At the r²SCAN+U level, CaMnO3 (R-3) shows a mean atomic volume of 12 A^3/atom.

According to HSE06, Ca₂WO₅ (P2₁/c) has a mean atomic volume of 13 A^3/atom.

According to HSE06, InAl₂P₃ (Cmc2₁) has a mean atomic volume of 22 A^3/atom.

According to PBE0, SrHf(BO₃)₂ (R3̄) has a mean atomic volume of 12 A^3/atom.

In experiments on SrGe2 (P-3m1), the volume is 25.11 Å³/atom (diffraction). According to r²SCAN, SrGe₂ (I4₁/amd) has a mean atomic volume of 25 A^3/atom.

According to r²SCAN, Fe₂Rh₅Si (P4/mmm) has a mean atomic volume of 13 A^3/atom.

When TlPbPS4 (Pnma) is measured, the volume is 25.05 Å³/atom (293 K, diffraction). At the r²SCAN+rVV10 level, TlPbPS4 (Pnma) shows a mean atomic volume of 25 A^3/atom.

At the r²SCAN+rVV10 level, Al₂Te₂Se (Cc) shows a mean atomic volume of 30 A^3/atom.

In experiments on BaNiGe (Pnma), the volume is 25.03 Å³/atom (293 K, diffraction). At the r²SCAN+rVV10 level, BaNiGe (Pnma) shows a mean atomic volume of 25 A^3/atom.

According to r²SCAN, DyCoB4 (Pbam) has a mean atomic volume of 9 A^3/atom.

According to r²SCAN, Mn₆AlSi (C2/m) has a mean atomic volume of 13 A^3/atom.

At the r²SCAN level, BaBS₃ (P2₁/c) shows a mean atomic volume of 27 A^3/atom.